First-principles data

| formula | space group | system | measured | theory | remark | volume [Å³ per atom] |
|---|---|---|---|---|---|---|
| Rb2K2AgAuP2 | Pm | (010) in-plane biaxial strain of +0.75% | - | HSE06 | - | 30 |
| CsMg2Be2As3 | Pmmm | - | - | r2SCAN | - | 23 |
| TiRh2Al5 | Cm | - | - | HSE06 | - | 15 |
| 4H-Ag | P63/mmc | - | volume 18.04 Å³/atom (diffraction) | MACE-MPA-0 (machine-learned potential) | - | 18 |
| MoAu4 | C2/m | -1% biaxial strain in the (010) plane | - | PBEsol | - | 17 |
| ZrMoSi | P-62m | - | - | r2SCAN | - | 17 |
| Mg2Ir3Ga | R-3m | - | - | SevenNet-l3i5 (machine-learned potential) | - | 16 |
| C2H4N2S2 | P21/c | - | - | rVV10 | - | 12 |
| Bi2Se2Te | R3m | (0001) in-plane biaxial strain of +2% | unstrained Bi2Se2Te (R-3m): volume 29.43 Å³/atom (diffraction) | r2SCAN+D3(BJ) | - | 31 |
| Hg2CaGe | Fm-3m | - | - | HSEsol | - | 22 |
| rhombohedral MoS2 | - | - | volume 17.61 Å³/atom (diffraction) | HSE06+D3 | - | 18 |
| CsAlSe2 | C2/c | - | - | AM05 | - | 35 |
| ordered Zr0.5Hf0.5S1.75Se0.25 | Cm | 4 GPa | - | r2SCAN | - | 22 |
| GaBN2 | Aem2 | 2 GPa | - | r2SCAN+rVV10 | - | 10 |
| TiTaCo | Fmmm | (010) in-plane biaxial strain of +3% | - | PET-MAD-S 1.6 (machine-learned potential) | - | 15 |
| Cd2PbSe2Te | P3m1 | - | - | PBEsol | - | 33 |
| In2Ga3P4As | Cm | at 4 GPa | - | SevenNet-0 (machine-learned potential) | - | 22 |
| V3Ni | Pm-3n | ε_[111] = -2%, uniaxial | - | PET-OMAD-S (machine-learned potential) | - | 12 |
| Cu4FeSi2S7 | C2 | - | - | r2SCAN | not the ground state | 18 |
| Au3Mg | I4/mmm | ε_[001] = -1%, uniaxial | unstrained Au3Mg (Cmcm): volume 16.92 Å³/atom (diffraction) | HSE06 | - | 17 |
| Ba2PbS3 | P-3m1 | ordering with P3m1 symmetry, 17% of pairs unlike | - | HSE06 | - | 31 |
| C5H4As2O3Se2 | P-1 | 2 GPa | - | rVV10 | - | 14 |
| IrCo3Ni | Imm2 | - | - | MACE-MPA-0 (machine-learned potential) | - | 12 |
| CuAu-ordered In0.5Ga0.5P | - | - | - | GFN1-xTB (tight binding) | - | 24 |